{"compound": "zincblende gallium mononitride", "method": "LDA", "longitudinal wave velocity of the polycrystalline aggregate [km s⁻¹]": 7.488, "polycrystalline shear wave velocity [km s⁻¹]": 4.227, "Debye temperature from elastic wave velocities [K]": 627.5, "expt.": "GaN (P63mc): longitudinal speed of sound = 7.8 km/s (from the single-crystal elastic constants), transverse speed of sound = 4.44 km/s (from the single-crystal elastic constants); GaN (wurtzite, P63mc): Debye temperature = 600 K"}